According to PBE+D3(BJ), zinc selenide in P63/mmc, No. 194 has an E − EZB of 248.7 meV per atom.
At the PBEsol level, Co2Fe3 in Fmmm, No. 69 (+1.5% isotropic strain within the (001) plane) shows a calculated energy band gap of 0.0 eV.
According to MACE-MPA-0 (machine-learned potential), Co3Ru3TiTa in P4mm, No. 99 has an E_f of -0.2 eV per atom.
At the PBE level, CoIr in P4/nmm (P4/nmm order with 17% unlike pairs) shows a net magnetization of 0.9 μ_B/atom.
At the PBE level, WTiO5 in Pm, No. 6 shows a hole effective mass (harmonic mean over directions) of 1.912 m_0.
According to PBE+D3(BJ), tungsten triselenide in P4/ncc, No. 130 (-3% isotropic strain within the (001) plane) has a (001) out-of-plane strain of 4.233 %.
At the HSE06@PBE level, half-Heusler MgLiP (uniaxial strain ε = +1% along [110]) shows a calculated Eg^dir of 3.286 eV.
According to LDA, AlCrW2N2 in P4mm, No. 99 has a DOS within ~0.2 eV of EF of 0.600 states/eV per atom.
According to PBEsol, NiPdSi4 in R-3m, No. 166 has a cell volume per atom of 14 Å3/atom.
At the PBEsol level, ZrGe2N4 in R3m, No. 160 (uniaxial strain ε = -1.5% along [0001]) shows a cell volume per atom of 11 Å3/atom.
At the Tersoff (force field) level, α-gallium nitride (uniaxial strain ε = -0.5% along [0001]) shows a cell volume per atom of 11 Å3/atom. In experiments on unstrained GaN (P63mc), the volume is 11.52 Å³/atom (diffraction).
According to PBEsol, Ga3AlAs3Sb in P3m1 has a lowest zone-centre optic mode frequency (negative when imaginary) of 40.68 cm^-1.